[HSE06] Ga2Al2NP3 (R3m), neutral P_N center, 32-atom cell: calculated maximum gap around the Fermi energy = 0.449 eV, calculated occupied-unoccupied gap = 0.449 eV
[PBEsol] ZrNiCu4 (F-43m): bulk modulus B_0 = 170 GPa
[PBEsol] Sc6Sb5Te (C2/m), (010) face, 6.2 Å film: electronic density of states near the Fermi level (within about 0.2 eV) = 0.625 states/eV per atom
[WC] Cd2ZnSeTe2 (Cmc2_1), (010) face, 11.4 Å film (remark: doubtful: it includes the strain energy of another functional's geometry): surface energy σ = 0.30 J m-2
[rev-vdW-DF2] Cu2ZnSnSe3Te (Cm): electronic density of states near the Fermi level (within about 0.4 eV) = 0.164 states/eV per atom
[PBEsol] Fe4Rh5Cu (P4/mmm): heat of formation = 0.03 eV per atom
[r2SCAN] Au2CuSn4 (C2/m), (110) surface, 11.6 Å film: electronic density of states near the Fermi level (within about 0.2 eV) = 0.404 states/eV per atom
[HSE03] IrCoCuAl, (110) film, about 8 Å thick, with Ru for the outermost Al: calculated band gap E_g = 0.00 eV
[HSE06] Ag2Zn8Ga (C2/m), (100) face, 6.7 Å film: electronic density of states near the Fermi level (within about 0.2 eV) = 0.236 states/eV per atom
[PBEsol] Zr3Ta2AlC2 (P3m1), (11-20) surface, 6.3 Å film: calculated band gap E_g = 0.00 eV
[r²SCAN+D3(BJ)] V2Pt2S3Se5 (Cm), P_S center (site 2 of 3), 1 in 6: ΔE_sub = 1.12 eV
[PBEsol] Y3NbRu4 (P4/mmm), neutral v_Ru center (9-fold site), 32-atom cell, from the pure elements: defect formation enthalpy ΔH_f = 1.70 eV
[SOGGA] BaSrPt2Ga2 (P-3m1), K_Ba center, 1 in 4: electronic density of states near the Fermi level (within about 0.4 eV) = 0.592 states/eV per atom
[r2SCAN] B1 lead telluride: mean atomic volume = 34.9 Å³ per atom; vs experiment: volume = 33.36 Å³/atom (120 K, diffraction)
[PBEsol] lanthanum scandate (P-6m2), (11-20) face, 8.9 Å film: calculated band gap E_g = 0.53 eV; vs experiment: bulk LaScO3 (Pnma): band gap = 6.0 eV (onset of optical conductivity)
[PBEsol] PdSi2P3 (Imm2), S_P center (next to 2 Pd and 2 Si), 1 in 15 (remark: doubtful: the average over energy may be far from the value at the Fermi level itself, and can even change the other way): electronic density of states near the Fermi level (within about 0.4 eV) = 0.167 states/eV per atom